Calculated properties

Crystal  Symmetry  Case  expt.  Functional  Result
famatinite (Cu₃SbS₄)  -  -  a = 5.385, c = 10.754 Å (diffraction), density 4.687 g/cm³ (famatinite, 299 K, X-ray density)  DFT (PBEsol)  cell length a 5.339 Å; cell length c 10.63 Å; D_calc 4.827 g cm⁻³; average nearest-neighbor distance 2.286 Å; smallest first-neighbour distance of copper 2.260 Å; longest Cu bond length in the first coordination shell 2.263 Å
ScAu2In  Fm-3m  -  a = 6.695 Å (polycrystal, powder X-ray diffraction)  DFT (PBEsol)  cell length a 6.686 Å; D_calc 12.30 g cm⁻³; average nearest-neighbor distance 2.895 Å
argutite (GeO₂)  -  (001)-plane biaxial strain: -3.6%  unstrained GeO2 (P42/mnm): a = 4.396 Å (298 K, X-ray powder diffraction); unstrained GeO2 (α, tetragonal, P42/mnm): density 6.239 g/cm³ (293 K)  DFT (PBEsol)  cell length a 4.271 Å; cell length c 2.962 Å; D_calc 6.432 g cm⁻³; average nearest-neighbor distance 1.841 Å; smallest first-neighbour distance of germanium 1.841 Å; longest Ge bond length in the first coordination shell 1.893 Å
body-centered cubic W  -  (111)-plane biaxial strain: +1%  unstrained W (Im-3m): a = 3.16 Å (powder, Debye-Scherrer X-ray diffraction); unstrained W (cubic, Im-3m): density 19.3 g/cm³  DFT (PBEsol)  cell length a 3.167 Å; D_calc 19.23 g cm⁻³; average nearest-neighbor distance 2.709 Å; smallest first-neighbour distance of tungsten 2.709 Å; longest W bond length in the first coordination shell 2.754 Å; out-of-plane strain ε_⊥ for the (111) orientation -0.841 %
zeta′-Au₅Sn  -  +2.4% axial strain in the [0001] direction  unstrained Au5Sn (ζ', hcp, R32): density 17.08 g/cm³; unstrained Au5Sn (R32): a = 5.092, c = 14.333 Å (diffraction)  DFT (PBEsol)  cell length a 5.028 Å; cell length c 14.82 Å; D_calc 16.95 g cm⁻³; average nearest-neighbor distance 2.883 Å; smallest first-neighbour distance of tin 2.904 Å; longest Sn bond length in the first coordination shell 2.991 Å
NiAs-type PtSn  P6₃/mmc  under 4 GPa pressure  PtSn (niggliite, nickeline group, P63/mmc) at ambient pressure: density 13.18 g/cm³; PtSn (P63/mmc) at ambient pressure: a = 4.108, c = 5.45 Å (diffraction)  DFT (PBEsol)  cell length a 4.085 Å; cell length c 5.409 Å; D_calc 13.34 g cm⁻³; average nearest-neighbor distance 2.712 Å; smallest first-neighbour distance of platinum 2.705 Å; longest Pt bond length in the first coordination shell 2.718 Å
Pd  Fm-3m  at 4 GPa  Pd (cubic, Fm-3m) at ambient pressure: density 12 g/cm³ (293 K); Pd (fcc, Fm-3m) at ambient pressure: a = 3.89 Å (298 K)  DFT (PBEsol)  cell length a 3.851 Å; D_calc 12.38 g cm⁻³; average nearest-neighbor distance 2.723 Å; smallest first-neighbour distance of palladium 2.723 Å; longest Pd bond length in the first coordination shell 2.723 Å; change in cell volume -1.846 %
rhombohedral RbLuS₂  R3̄m  -  a = 3.991 Å (X-ray diffraction)  DFT (PBEsol)  cell length a 3.936 Å; cell length c 22.65 Å; D_calc 5.321 g cm⁻³; average nearest-neighbor distance 2.832 Å
tetragonal ZrWN  P4/nmm  -  -  r2SCAN meta-GGA  cell length a 3.013 Å; cell length c 9.590 Å; D_calc 11.03 g cm⁻³; average nearest-neighbor distance 2.225 Å
V₂AlC MAX phase  -  under 3 GPa pressure  V2AlC (P63/mmc) at ambient pressure: a = 2.918 Å (powder, X-ray diffraction), density 4.81 g/cm³ (polycrystal)  DFT (PBEsol)  cell length a 2.863 Å; cell length c 12.96 Å; D_calc 5.085 g cm⁻³; average nearest-neighbor distance 2.167 Å; smallest first-neighbour distance of vanadium 1.991 Å; longest V bond length in the first coordination shell 1.991 Å
cubic CsK₂Sb  -  -  a = 8.61 Å (DO3 type, cubic)  DFT (PBEsol)  cell length a 8.554 Å; D_calc 3.533 g cm⁻³; average nearest-neighbor distance 3.704 Å; smallest first-neighbour distance of potassium 3.704 Å; longest K bond length in the first coordination shell 3.704 Å
TiCrC2  R-3m  -  -  r2SCAN meta-GGA  cell length a 2.954 Å; cell length c 14.55 Å; D_calc 5.613 g cm⁻³; average nearest-neighbor distance 2.076 Å
cubic Sr  Fm3̄m  -  a = 6.087 Å (cubic), density 2.58 g/cm³ (fcc, 298 K, uncertain)  r2SCAN meta-GGA  cell length a 6.102 Å; D_calc 2.561 g cm⁻³; average nearest-neighbor distance 4.315 Å; mean separation ⟨d⟩ between strontium and its 12 closest neighbors 4.315 Å
fluorite-type LaH₂  -  under 2.5 GPa pressure  LaH2 (fcc, Fm-3m) at ambient pressure: density 5.14 g/cm³; LaH2 (fluorite, Fm-3m) at ambient pressure: a = 5.667 Å (X-ray diffraction)  DFT (PBEsol)  cell length a 5.530 Å; D_calc 5.534 g cm⁻³; average nearest-neighbor distance 2.395 Å; smallest first-neighbour distance of hydrogen 2.395 Å; longest H bond length in the first coordination shell 2.395 Å; change in cell volume -3.448 %
tetragonal Sc₂InN₃  I4/mmm  -  -  DFT (PBEsol)  cell length a 3.196 Å; cell length c 13.66 Å; D_calc 5.872 g cm⁻³; average nearest-neighbor distance 2.213 Å; smallest first-neighbour distance of scandium 2.190 Å; longest Sc bond length in the first coordination shell 2.297 Å
zircon-type CaCrO₄  -  -  a = 7.25, c = 6.34 Å (ZrSiO4 type), density 3.12 g/cm³  DFT (PBEsol)  cell length a 7.223 Å; cell length c 6.214 Å; D_calc 3.198 g cm⁻³; average nearest-neighbor distance 1.766 Å
cubic BeTe  F4̄3m  under 0.5 GPa pressure  BeTe (F-43m) at ambient pressure: a = 5.617 Å; BeTe (zincblende, F-43m) at ambient pressure: density 5.09 g/cm³ (calculated (X-ray) density)  DFT (PBEsol)  cell length a 5.597 Å; D_calc 5.175 g cm⁻³; average nearest-neighbor distance 2.424 Å; smallest first-neighbour distance of tellurium 2.424 Å; longest Te bond length in the first coordination shell 2.424 Å; change in cell volume -0.805 %
zinc-blende GaP  -  -  a = 5.451 Å (cubic, 300 K), density 4.129 g/cm³ (zincblende)  DFT (PBEsol)  cell length a 5.439 Å; D_calc 4.157 g cm⁻³; average nearest-neighbor distance 2.355 Å; smallest first-neighbour distance of gallium 2.355 Å; longest Ga bond length in the first coordination shell 2.355 Å
L21 ScPt₂In  -  -  -  r2SCAN meta-GGA  cell length a 6.556 Å; D_calc 12.96 g cm⁻³; average nearest-neighbor distance 2.839 Å
cubic NiAsSe  P2₁3  -  a = 5.845 Å; NiAsSe (jolliffeite, Pa-3): density 7.1 g/cm³  DFT (PBEsol)  cell length a 5.781 Å; D_calc 7.310 g cm⁻³; average nearest-neighbor distance 2.393 Å
rhombohedral C  R3̄m  under 2 GPa pressure  C (graphite, P63/mmc) at ambient pressure: density 2.25 g/cm³ (fibre)  rev-vdW-DF2  cell length a 2.461 Å; cell length c 19.64 Å; D_calc 2.324 g cm⁻³; average nearest-neighbor distance 1.421 Å; smallest first-neighbour distance of carbon 1.421 Å; longest C bond length in the first coordination shell 1.421 Å
orthorhombic Rb₂PtS₂  Immm  -  a = 3.64, b = 7.33, c = 9.87 Å (diffraction, on the paper's own axes)  DFT (PBEsol)  cell length a 3.639 Å; length of lattice vector b 7.189 Å; cell length c 9.797 Å; D_calc 5.574 g cm⁻³; average nearest-neighbor distance 2.756 Å
dolomite (CaMgC₂O₆)  -  (0001)-plane biaxial strain: -3%  unstrained CaMgC2O6 (dolomite, R-3): a = 4.812 Å (single crystal, X-ray diffraction), density 2.87 g/cm³ (from specific gravity)  DFT (PBEsol)  cell length a 4.674 Å; cell length c 16.41 Å; D_calc 2.958 g cm⁻³; average nearest-neighbor distance 1.470 Å; smallest first-neighbour distance of magnesium 2.052 Å; longest Mg bond length in the first coordination shell 2.052 Å
body-centered cubic Li  -  under 3 GPa pressure  Li (Im-3m) at ambient pressure: density 0.534 g/cm³ (at STP); Li (bcc, Im-3m) at ambient pressure: a = 3.509 Å (293 K)  DFT (PBEsol)  cell length a 3.240 Å; D_calc 0.677 g cm⁻³; average nearest-neighbor distance 2.806 Å; smallest first-neighbour distance of lithium 2.806 Å; longest Li bond length in the first coordination shell 2.806 Å; change in cell volume -15.40 %
cubic TaRuSb  F4̄3m  -  a = 6.135 Å (experimental value quoted from Evers et al.)  DFT (PBEsol)  cell length a 6.123 Å; D_calc 11.68 g cm⁻³; average nearest-neighbor distance 2.651 Å; mean separation ⟨d⟩ between tantalum and its 4 closest neighbors 2.651 Å
orthorhombic BN  Fmm2  -  BN (hexagonal B12): density 2.25 g/cm³ (X-ray density)  rev-vdW-DF2  cell length a 2.514 Å; length of lattice vector b 6.597 Å; cell length c 4.348 Å; D_calc 2.286 g cm⁻³; average nearest-neighbor distance 1.450 Å; smallest first-neighbour distance of nitrogen 1.450 Å
rock-salt CaS  Fm3̄m  -  a = 5.695 Å (powder, 298 K), density 2.59 g/cm³ (oldhamite, cubic)  DFT (PBEsol)  cell length a 5.632 Å; D_calc 2.683 g cm⁻³; average nearest-neighbor distance 2.816 Å; mean separation ⟨d⟩ between calcium and its 6 closest neighbors 2.816 Å
sinoite (Si₂N₂O)  -  under 12 GPa pressure  Si2N2O (Cmc21): a = 8.871, b = 5.491, c = 4.85 Å (diffraction, on the paper's own axes); Si2N2O (sinoite, Cmc21) at ambient pressure: density 2.84 g/cm³ (calculated density)  DFT (PBEsol)  cell length a 8.647 Å; length of lattice vector b 5.237 Å; cell length c 4.718 Å; D_calc 3.115 g cm⁻³; average nearest-neighbor distance 1.656 Å; smallest first-neighbour distance of oxygen 1.624 Å
zinc-blende AlAs  F4̄3m  -  a = 5.661 Å (zincblende, 298 K), density 3.76 g/cm³ (zincblende, calculated from lattice parameter)  DFT (PBEsol)  cell length a 5.682 Å; D_calc 3.690 g cm⁻³; average nearest-neighbor distance 2.460 Å; mean separation ⟨d⟩ between arsenic and its 4 closest neighbors 2.460 Å
tetragonal NaZnSb  P4/nmm  -  a = 4.42, c = 7.478 Å (tetragonal PbClF (Cu2Sb) type, single crystal, 173 K, single-crystal X-ray diffraction)  DFT (PBEsol)  cell length a 4.395 Å; cell length c 7.400 Å; D_calc 4.883 g cm⁻³; average nearest-neighbor distance 2.903 Å
beta-Sn  -  (001)-plane biaxial strain: -2.4%  unstrained Sn (tetragonal, I41/amd): a = 5.82, c = 3.18 Å (293 K); unstrained Sn (white tin, I41/amd): density 7.28 g/cm³ (293 K)  DFT (PBEsol)  cell length a 5.688 Å; cell length c 3.209 Å; D_calc 7.594 g cm⁻³; average nearest-neighbor distance 2.955 Å; smallest first-neighbour distance of tin 2.955 Å; longest Sn bond length in the first coordination shell 3.209 Å
cubic Li₃Sb  Fm3̄m  -  a = 6.572 Å (β, BiF3 type), density 3.34 g/cm³ (β, BiF3 type, X-ray density)  DFT (PBEsol)  cell length a 6.484 Å; D_calc 3.475 g cm⁻³; average nearest-neighbor distance 2.808 Å